Formula; Symmetry; System; measured; Method; Remark; Result
2H-WS2; -; -; band gap = 1.4 eV (2H, bulk, indirect); SCAN0; -; "calculated maximum gap around the Fermi energy 2.350 eV; calculated energy gap between occupied and unoccupied states 2.350 eV"
MgZn5S4Se2; Cm; Cu substituting for Zn (site 4 of 5), 1 in 10; -; PBEsol+D3(BJ); -; "calculated maximum gap around the Fermi energy 1.512 eV; calculated energy gap between occupied and unoccupied states 0.000 eV"
Pb2Cd2S3Te; Pm; -; -; DFT (LDA); -; "calculated maximum gap around the Fermi energy 0.831 eV; calculated energy gap between occupied and unoccupied states 0.831 eV"
SrCaAl4O8; Imm2; neutral O vacancy (site 2 of 3), 42-atom cell; -; r2SCAN+D3(BJ); -; "calculated maximum gap around the Fermi energy 3.441 eV; calculated energy gap between occupied and unoccupied states 3.441 eV"
La2NiO4; Cmce; -; band gap = 4.0 eV (charge-transfer gap from optical and X-ray absorption spectra), ordered moment = 1.7 μB (for Ni, roughly, by neutron diffraction); HISS; -; "calculated maximum gap around the Fermi energy 2.788 eV; calculated energy gap between occupied and unoccupied states 2.788 eV; largest atomic spin magnetic moment 1.745 μ_B"
orthorhombic Al4PAs3; Pmn2_1, orthorhombic; beryllium atom occupying an aluminum lattice site (BeAl) (site 3 of 4), 1 in 16; -; DFT (r2SCAN); -; "calculated maximum gap around the Fermi energy 1.703 eV; calculated energy gap between occupied and unoccupied states 0.000 eV"
rhombohedral In4Se3S; R3m, rhombohedral; lead atom occupying an indium lattice site (PbIn) (site 1 of 4), 1 in 16; -; r2SCAN+D3(BJ); doubtful; calculated maximum gap around the Fermi energy 0.315 eV
Ag2WSe4; -; Ta substituting for W in a sheet, 1 in 4; -; hybrid DFT (HSE06); -; "calculated maximum gap around the Fermi energy 1.417 eV; largest atomic spin magnetic moment 0.070 μ_B"
rhombohedral Pb2SnBr6; R-3m, rhombohedral; neutral antisite lead on the bromine sublattice (PbBr) (site 2 of 3), 36-atom cell; -; hybrid DFT (HSE06); -; "calculated maximum gap around the Fermi energy 1.004 eV; calculated energy gap between occupied and unoccupied states 0.943 eV; total spin moment per cell 3 μ_B; largest atomic spin magnetic moment 1.037 μ_B"
MgSc6HfO12; C2; -; -; hybrid DFT (HSE06); -; "calculated maximum gap around the Fermi energy 5.456 eV; calculated energy gap between occupied and unoccupied states 5.456 eV"
tetragonal MgC2; P4_2/mnm, tetragonal; -; -; DD-r2SCANH; -; "calculated maximum gap around the Fermi energy 4.803 eV; calculated energy gap between occupied and unoccupied states 4.803 eV"
Ba2TaN3; C2/c; C substituting for N (site 1 of 4), 1 in 12; -; DD-r2SCANH; doubtful; calculated maximum gap around the Fermi energy 1.339 eV
post-perovskite MgSiO3; -; arsenic atom occupying a magnesium lattice site (AsMg), 1 in 6; undoped MgSiO3 (enstatite, Pbca): band gap = 8.8 eV (300 K, normal-incidence specular reflectance); hybrid DFT (HSE06); -; "calculated maximum gap around the Fermi energy 3.397 eV; calculated energy gap between occupied and unoccupied states 2.138 eV; total spin moment per cell 1 μ_B; largest atomic spin magnetic moment 0.267 μ_B"
Pb8S4Se3Te; P-1; neutral Te-on-S antisite (site 1 of 2), 32-atom cell; -; DFT (LDA); -; "calculated maximum gap around the Fermi energy 0.338 eV; calculated energy gap between occupied and unoccupied states 0.338 eV"
trigonal Sc2InAl3N6; P-3m1, trigonal; -; -; r2SCAN+D3(BJ)-ATM; -; "calculated maximum gap around the Fermi energy 1.630 eV; calculated energy gap between occupied and unoccupied states 1.630 eV"
monoclinic Cd2MnSbO6; C2/m, monoclinic; zinc atom occupying a cadmium lattice site (ZnCd), 1 in 8; -; DFT (r2SCAN); not the ground state; "calculated maximum gap around the Fermi energy 1.007 eV; calculated energy gap between occupied and unoccupied states 1.007 eV"
β-Si3N4; -; manganese atom occupying a silicon lattice site (MnSi), 1 in 18; undoped Si3N4 (amorphous): band gap = 5.0 eV (298 K); BEEF-vdW; doubtful; calculated maximum gap around the Fermi energy 1.787 eV
monoclinic Cs4AuHCl2; P2/m, monoclinic; selenium atom occupying a chlorine lattice site (SeCl) (site 1 of 2), 1 in 8; -; hybrid DFT (HSE06); -; "calculated maximum gap around the Fermi energy 2.213 eV; calculated energy gap between occupied and unoccupied states 0.991 eV; total spin moment per cell 1 μ_B; largest atomic spin magnetic moment 0.866 μ_B"
Ga3Al2BAs6; C2; -; -; MS1; -; "calculated maximum gap around the Fermi energy 1.437 eV; calculated energy gap between occupied and unoccupied states 1.437 eV"
monoclinic TiSi2C3; Cm, monoclinic; neutral vacant carbon site (VC) (site 4 of 6), 48-atom cell; -; DFT (r2SCAN); -; "calculated maximum gap around the Fermi energy 0.571 eV; calculated energy gap between occupied and unoccupied states 0.571 eV"
trigonal InGa3N4; P3m1, trigonal; -; In0.25Ga0.75N (alloy, wurtzite, P63mc): band gap = 2.71 eV (film, spectroscopic ellipsometry); hybrid DFT (HSE06); -; "calculated maximum gap around the Fermi energy 1.789 eV; calculated energy gap between occupied and unoccupied states 1.789 eV"
pyrite-type PtP2; Pa-3; -; -; PBE0; -; "calculated maximum gap around the Fermi energy 2.455 eV; calculated energy gap between occupied and unoccupied states 2.455 eV"
orthorhombic LaGaO3; Pnma, orthorhombic; aluminum atom occupying a gallium lattice site (AlGa), 1 in 8; undoped LaGaO3 (Pnma): band gap = 4.4 eV; RS-DDH; -; "calculated maximum gap around the Fermi energy 6.010 eV; calculated energy gap between occupied and unoccupied states 6.010 eV"
tetragonal MgCdZn2Te4; I-4, tetragonal; -; -; MVS; -; "calculated maximum gap around the Fermi energy 2.955 eV; calculated energy gap between occupied and unoccupied states 2.955 eV"